DFT results

In2N4ScY in Cm by GW (G0W0 from PBEsol) => calculated direct band gap 1.849 eV
HfZrO4 in I-4m2 by r²SCAN+D3(BJ)-ATM => calculated direct band gap 4.861 eV
BaO6SrZr2 in Amm2 by PBE+U => calculated direct band gap 3.359 eV
CdCl2 in R-3m by PBE0@PBE => calculated direct band gap 5.681 eV [observed: band gap = 6.4 eV (single crystal, near-normal-incidence reflectance)]
GeN8Si5 in Pm, -1.6% uniaxial strain along [100] by GGA-PBE => calculated direct band gap 4.080 eV
Ge5Si3 in Pmm2, +1.5% uniaxial strain along [100], other dimensions held by GFN1-xTB (tight binding) => calculated direct band gap 0.332 eV
Cs2CuSbF6 in P4/mmm by PBE+U => calculated direct band gap 0.330 eV
CdPbSeTe in P3m1 by GGA-PBE => calculated direct band gap 1.391 eV
LaO3Y in P3m1 by WC => calculated direct band gap 4.348 eV
Ba2O9SnSrZr2 in P3m1, -2% biaxial strain in the (0001) plane by PBE0@PBE => calculated direct band gap 6.696 eV
GaIn3SSe3, 2D sheet, +2.4% biaxial strain in its plane by HSE06@PBE => calculated direct band gap 1.840 eV
CdO4Zn3 in P3m1 by GGA-PBE => calculated direct band gap 0.199 eV [observed: CdO4Zn3 (alloy, P63mc): band gap = 2.46 eV (film, near-band-edge luminescence)]
zinc-blende BP by HSE => calculated direct band gap 4.306 eV [observed: BP (F-43m): smallest direct gap = 4.25 eV (film, photo- and electroreflectance)]
SnSiC2 in P-4m2 by HSE => calculated direct band gap 2.730 eV
Pb2S2SeSn2Te in Pmm2, +3% biaxial strain in the (001) plane, other dimensions held by r²SCAN (remark: doubtful: the gap is so narrow that the bands may be crossed or inverted) => calculated direct band gap 0.124 eV
SrO in Fm-3m, on the lattice of BaO by GGA-PBE => calculated direct band gap 2.377 eV [observed: unstrained SrO (NaCl type, Fm-3m): smallest direct gap = 5.79 eV (single crystal, 2 K, direct gap at X point)]
thortveitite-type In2O7Si2, +1.5% biaxial strain in the (100) plane by HSE06@PBE => calculated direct band gap 4.269 eV
S4TiZr in P-3m1 by LAK => calculated direct band gap 0.685 eV
beta-GaSe, +1.6% biaxial strain in the (0001) plane by LDA => calculated direct band gap 0.269 eV [observed: unstrained GaSe (P63/mmc): smallest direct gap = 1.97 eV (powder, diffuse reflectance)]
BaF4Pd in I4/mcm, -0.75% biaxial strain in the (110) plane by GGA-PBE => calculated direct band gap 1.325 eV
Ge3N8Si3 in Imm2, +0.75% shear strain between [001] and [010] by GGA-PBE => calculated direct band gap 2.096 eV
rhombohedral FLaO in R-3m by HSE => calculated direct band gap 6.016 eV
HfSSe in C2/m, +2.25% shear strain between [010] and [001] by HSE06@PBE => calculated direct band gap 1.216 eV
Na2LiAg2F5 in Imm2, at 9 GPa by TPSS => calculated direct band gap 1.475 eV
14H-SiC in P3m1, -2.4% biaxial strain in the (0001) plane by GGA-PBEsol => calculated direct band gap 2.742 eV [observed: unstrained SiC (cubic, F-43m): smallest direct gap = 6.0 eV (300 K)]
S3Se3Sn8Te2 in Pm, +3% uniaxial strain along [100], other dimensions held by HSE06@PBE => calculated direct band gap 1.026 eV
wurtzite SiGe in P63mc by revTPSS => calculated direct band gap 0.487 eV
Ga4InP5 in Imm2, +4.5% uniaxial strain along [100] by PBE0@PBE => calculated direct band gap 2.286 eV
Dion–Jacobson layered perovskite CsLaNb2O7, +1% uniaxial strain along [100] by RPBE => calculated direct band gap 1.826 eV
BaCaHfO6Zr in I-4 by mBJ => calculated direct band gap 4.996 eV
AsIn3P2 in I-4m2, +1.6% biaxial strain in the (100) plane, other dimensions held by HSE => calculated direct band gap 0.788 eV
GeSi5 in P3m1, at 2 GPa by PBEsol0 => calculated direct band gap 2.891 eV